GGA-PBEsol predicts that zinc-blende SiGe in F-43m (+2.4% biaxial strain in the (111) plane) has an atomic volume of 22.1 Å³ per atom.
PET-OMAD-S (machine-learned potential) gives HgZn3Se3Te in R3m an atomic volume of 25.3 Å³ per atom.
rVV10 predicts that 1T-PtSe2 in P-3m1 has an atomic volume of 21.8 Å³ per atom. As measured, PtSe2 (P-3m1) has a volume of 20.18 Å³/atom (diffraction).
r2SCAN meta-GGA predicts that PbHgAg2S2TeSe in P1 has an atomic volume of 28.4 Å³ per atom.
HSE06+D3(BJ) predicts that Mo2W2SeS7 in P1 has an atomic volume of 17.0 Å³ per atom.
GGA-PBEsol predicts that GaAl5 in C2 has an atomic volume of 22.6 Å³ per atom.
AM05 predicts that BaLiSb in P63/mmc has an atomic volume of 31.2 Å³ per atom. Experimentally, it has a volume of 31.22 Å³/atom (293 K, diffraction).
DFT-LDA predicts that LaPtNiAl in R3m has an atomic volume of 18.8 Å³ per atom.
DFT-LDA predicts that Sn3SiS4Te4 in P1 has an atomic volume of 29.2 Å³ per atom.
PET-MAD-S 1.6 (machine-learned potential) gives HfAg2P2 in P-3m1 an atomic volume of 18.3 Å³ per atom.
r2SCAN+D3(BJ) predicts that Hf4TiTaSi4 in P4/m has an atomic volume of 16.9 Å³ per atom.
GGA-PBEsol predicts that AgPtSr6 in Amm2 has an atomic volume of 38.2 Å³ per atom.
rVV10 predicts that V4Se4Br3Cl in Cm has an atomic volume of 23.1 Å³ per atom.
MS-PBEl predicts that Y2CuIn in Fm-3m has an atomic volume of 24.3 Å³ per atom.
PET-MAD-S 1.6 (machine-learned potential) predicts that Sc6Si2TeSe3 in C2 has an atomic volume of 21.5 Å³ per atom.
DFT-LDA gives Cu3Au-type SnNi3 an atomic volume of 12.0 Å³ per atom. In the lab, it shows a volume of 13.03 Å³/atom (diffraction).
PET-OMAD-S (machine-learned potential) gives hcp indium in P63/mmc an atomic volume of 25.7 Å³ per atom. Measurements on In (I4/mmm) find a volume of 26.14 Å³/atom (diffraction).
GGA-PBEsol predicts that MoTa2Ti2 in P-1 has an atomic volume of 16.6 Å³ per atom.
r2SCAN meta-GGA predicts that Cs3RbAu2Bi2 in Pm has an atomic volume of 43.6 Å³ per atom.
AM05 gives Ba2H2O2ClBr in P3m1 an atomic volume of 22.6 Å³ per atom.
WC gives Rb4SSe in P4/mmm (ε_biax = +1% in the (001) plane) an atomic volume of 40.5 Å³ per atom.
PET-MAD-S 1.6 (machine-learned potential) predicts that BaCaIn2Al2Te8 in P422 has an atomic volume of 35.8 Å³ per atom.
r2SCAN+rVV10 predicts that SnPd5Y in P4/mmm has an atomic volume of 17.7 Å³ per atom.
r2SCANh gives Mg4Sb2O in I4/mmm an atomic volume of 19.1 Å³ per atom.
r2SCAN+D3(BJ)-ATM predicts that Fr2ScInI6 in Fm-3m has an atomic volume of 46.5 Å³ per atom.
PET-OMat-S+D3(BJ) (machine-learned potential) predicts that Al6As5Sb in Pmm2 has an atomic volume of 23.8 Å³ per atom.
SevenNet-0 (machine-learned potential) gives Heusler Ni2MnSb an atomic volume of 13.8 Å³ per atom. Measurements on it find a volume of 13.50 Å³/atom (diffraction).
r2SCAN-L gives KNaLiVSe4 in I-4 an atomic volume of 27.0 Å³ per atom.
MACE-MPA-0+D3(BJ) (machine-learned potential) predicts that Al2In2NP3 in Amm2 (ε_biax = -4.5% in the (001) plane) has an atomic volume of 18.9 Å³ per atom.
HSE06 hybrid DFT predicts that TiZrN2 in C2/m has an atomic volume of 10.7 Å³ per atom.
DFT-LDA gives RbO2Cl in Cmcm an atomic volume of 18.2 Å³ per atom.
GGA-PBEsol predicts that LiScAuTl in F-43m has an atomic volume of 18.0 Å³ per atom.